Computed values

rhombohedral Cs2In2Br3F3 (R3m, no. 160) (+3.6% biaxial strain in the (0001) plane) was studied in DFT (PBEsol), where its effective mass of electrons equals 0.68 m_0. tetragonal AgReS4 (I4_1/amd, no. 141) was studied in DFT (PBEsol) (remark: doubtful), where its effective mass of electrons equals 1.96 m_0. Measurements on Mn3SnC (Pm-3m) find a saturation moment per atom of 0.234 μB (cubic antiperovskite, powder, 5 K, SQUID magnetization). Mn3SnC (Pm-3m) was studied in RPBE, where its total magnetic moment per atom equals 0.7 μ_B/atom. Within WC, orthorhombic Co3NiSi8 (Cmmm, no. 65) (at 16 GPa) is found to have a near-Fermi-level density of states (DOS, window half-width ≈ 0.4 eV) of 0.253 states/eV per atom. Within DFT (PBEsol), orthorhombic Ba3Ti2NbO9 (Cmmm, no. 65) (remark: doubtful) is found to have a near-Fermi-level density of states (DOS, window half-width ≈ 0.4 eV) of 0.186 states/eV per atom. PtZnAl4 (I422) (+1.6% uniaxial strain along [001]) was studied in DFT-LDA, where its ⟨ε_⊥⟩ equals -0.466 %. Within r2SCAN meta-GGA, InGaSe2 (I222) (+1.5% biaxial strain in the (001) plane) is found to have a volume of 27 Å³ per atom. hexagonal HfZrCN (P-6m2, no. 187) was studied in DFT (PBE), where its computed band-gap energy equals 0.0 eV. Within DFT (PBEsol), tetragonal Sr2AlTaO6 (P4/mmm, no. 123) (remark: doubtful: it includes the strain energy of another functional's geometry) is found to have a ΔE_f of -3.3 eV per atom. Within DFT (PBE), rhombohedral Zn2SnSiO6 (R3, no. 146) (+3% biaxial strain in the (0001) plane, other dimensions held) is found to have a hole eff. mass (directional harmonic avg.) of 3.335 m_0, an E_strain of 21.57 meV atom⁻¹ and a mean in-plane stress (negative in compression) of 10.56 GPa. Pb2SSe (P4mm) was studied in DFT (PBEsol) (remark: doubtful: it includes the strain energy of another functional's geometry), where its ΔE_f equals -0.6 eV per atom. Within PET-OMat-S (machine-learned potential), tetragonal LaNiAl3 (I4mm, no. 107) is found to have a G_Hill of 43.89 GPa, a polycrystalline Young's modulus (Hill) of 111.7 GPa, a c11 of 138.8 GPa, a c12 of 36.45 GPa, a c13 of 65.74 GPa and a c33 of 126.3 GPa. Within DFT (PBE), La2LuAl3O9 (Cmmm) is found to have a volume of 11 Å³ per atom. Within r2SCAN meta-GGA, Na3Cl2Br (P-6m2) is found to have a hole eff. mass (directional harmonic avg.) of 1.121 m_0. hexagonal Sc2Zr2Al3 (P6/mmm, no. 191) was studied in PET-MAD-S 1.6 (machine-learned potential), where its c44 equals 51.54 GPa. monoclinic Pt2NiPdGe2Si2 (Pm, no. 6) was studied in AM05 (remark: doubtful: it includes the strain energy of another functional's geometry), where its ΔE_f equals -0.5 eV per atom. Experimentally, ZnV2O6 (C2) at ambient pressure has a density of 4.35 g/cm³. Experimentally, ZnV2O6 (monoclinic ambient phase, C2/m) has a = 9.265, b = 3.524, c = 6.589 Å (300 K, powder XRD, on the paper's own axes). Within r2SCAN meta-GGA, brannerite-type ZnV2O6 (C2/m, no. 12) (at 6 GPa) is found to have an a-axis length of 9.125 Å, a lattice parameter b of 3.482 Å, a length of lattice vector c of 6.415 Å, a theoretical density of 4.676 g/cm3, a mean nearest-neighbour (NN) spacing of 1.740 Å and a d_min(O–first shell) of 1.669 Å. rhombohedral CdTiAs2 (R3m, no. 160) was studied in DFT (PBEsol) (remark: doubtful), where its hole eff. mass (directional harmonic avg.) equals 0.753 m_0. Within DFT (PBEsol), Ag5CuSn2 (Pmm2) (-3% biaxial strain in the (100) plane) is found to have a computed band-gap energy of 0.0 eV. cubic Ag2AuBi (F-43m, no. 216) was studied in r2SCAN meta-GGA, where its theoretical density equals 12.45 g/cm3, its mean nearest-neighbour (NN) spacing equals 2.998 Å, its a-axis length equals 6.923 Å and its average Ag-site bond length (8 nearest neighbors) equals 2.998 Å. Within DFT-LDA, LiCuS2 (Pnnm) is found to have a ΔE_f of -0.7 eV per atom. trigonal HfSSe (P3m1, no. 156) (-0.5% biaxial strain in the (0001) plane) was studied in PBE0@PBE, where its computed band-gap energy equals 1.9 eV. cubic TaMg (Pm-3m, no. 221) was studied in DFT (PBE) (remark: doubtful; without LO-TO splitting), where its ω_max(Γ) equals 273 1/cm. PbBi2HfO6 (R3) was studied in DFT-LDA, where its computed band-gap energy equals 2.1 eV.